Computed values

- CdIMnP (Cm), (001) in-plane biaxial strain of +2%, no out-of-plane cell relaxation: DFT-LDA density of states N(E) averaged over approximately E$_F$ ± 0.4 eV 0.390 states/eV per atom, maximum local spin moment 3.703 Bohr magnetons, E(ε) − E(0) 2.628 meV atom⁻¹, average in-plane stress (σ$_{xx}$ + σ$_{yy}$)/2 (tensile > 0) 0.828 GPa
- Bi$_2$O$_6$ScTi (R3): LAK (remark: doubtful: it includes the strain energy of another functional's geometry) enthalpy of formation -2.41 eV/atom
- OsPt2Ni (P4/mmm): PET-OMat-S (machine-learned potential) (remark: without LO-TO splitting) maximum zone-center phonon frequency (no LO-TO splitting) 201 cm^-1
- La$_4$LuO$_{12}$Sc$_3$ (P$\bar{1}$): HSE computed band gap E$_g$ 5.86 eV
- 3R-molybdenum diselenide (R3m), biaxially strained by -0.75% in the (0001) plane: PBE+D3(BJ) lowest q = 0 optical phonon frequency ν$_{opt}$ (minus sign if imaginary) 169.1 cm^-1
- InGa3Al3N7 (Cm): rSCAN electron effective mass 0.23 m0
- ZnInAlO4 (Imma), -3% uniaxial strain along [010]: HSE03 computed minimum direct band gap 3.756 eV
- Al$_5$InN$_5$P (P3m1): r²SCAN enthalpy of formation -1.06 eV/atom
- chromium tetraboride (Immm): GGA-PBEsol unit-cell edge length a 2.829 Å, b-axis length 4.709 Å, lattice parameter c 5.463 Å, volumetric mass density 4.346 g/cc, nearest-neighbor distance averaged over all atoms 1.795 Å; vs experimental value: a = 2.872, b = 4.748, c = 5.486 Å (293 K, diffraction, on the paper's own axes); CrB4 (orthorhombic, Pnnm): density 4.25 g/cm³
- spinel CdLu$_2$S$_4$: GGA-PBEsol enthalpy of formation -1.67 eV/atom
- L10 FePt (P4/mmm), +1% biaxial strain in the (001) plane: DFT-LDA volume 13.1 Å³ per atom; vs experimental value: unstrained FePt (P4/mmm): volume 13.80 Å³/atom (diffraction)
- La2ScAlO6 (P-6m2): mBJ electron effective mass 1.22 m0
- otavite (cadmium carbonate): GGA-PBEsol lowest q = 0 optical phonon frequency ν$_{opt}$ (minus sign if imaginary) 89.11 cm^-1, average electronic part of the relative permittivity 3.387, zero-frequency electronic refractive index (directional average) 1.840, birefringence Δn (n$_e$ − n$_o$) -0.256; vs experimental value: refractive index 1.607 (calcite type, at 589 nm, along c)
- Na3Fe3PdO8 (R-3m): GGA-PBE (remark: not the ground state; doubtful: the cells may be in different spin or electronic states, so their differences needn't come from the stated change) maximum local spin moment 4.060 Bohr magnetons
- ClPZr (P3m1), biaxially strained by -0.8% in the (0001) plane: PBE+D3(BJ) ε$_s$ 21.6
- O$_6$Pb$_2$SnTi (Fm$\bar{3}$m): SevenNet-l3i5 (machine-learned potential) enthalpy of formation -1.83 eV/atom
- CoIr$_2$Si$_6$ (P$\bar{3}$m1), uniaxially strained by +2% along [1$\bar{1}$00], zero transverse strain: optB86b-vdW density of states N(E) averaged over approximately E$_F$ ± 0.2 eV 0.338 states/eV per atom, E(ε) − E(0) 4.203 meV atom⁻¹, uniaxial tensile stress (negative in compression) 4.562 GPa
- MoVF6Cl2 (Fm-3m): GGA-PBE (remark: not the ground state) volume 13.6 Å³ per atom
- m-zirconium dioxide: GGA-PBE computed band gap E$_g$ 3.57 eV; vs experimental value: band gap 5.5 eV
- CdPbTe$_2$ (I4/mcm): GGA-PBE volume 30.6 Å³ per atom
- Ni3Au3Sn2 (Pm): GGA-PBEsol enthalpy of formation -0.08 eV/atom
- Ge$_4$Ni$_3$Pt (Pm): GGA-PBE volume 14.7 Å³ per atom
- Be$_5$Hf (P6/mmm): GGA-PBEsol product of resistivity and electron mean free path along the c direction 20.67 10⁻¹⁶ Ω m²
- cubic barium stannate (Pm$\bar{3}$m), initial symmetry P4mm: GGA-PBE (remark: doubtful) shear modulus (VRH average) 86.28 GPa, isotropic Young's modulus in the Voigt–Reuss–Hill (VRH) scheme 208.5 GPa, single-crystal elastic constant C11 226.0 GPa, single-crystal elastic constant C12 65.69 GPa, single-crystal elastic constant C44 90.63 GPa, Hill-averaged Poisson ratio 0.208; vs experimental value: shear modulus 99.9 GPa (ceramic, 298 K, 95% dense), Young's modulus 244 GPa (ceramic, 298 K, 95% dense), Poisson's ratio 0.221 (polycrystal, 95% dense, ultrasonic pulse-echo)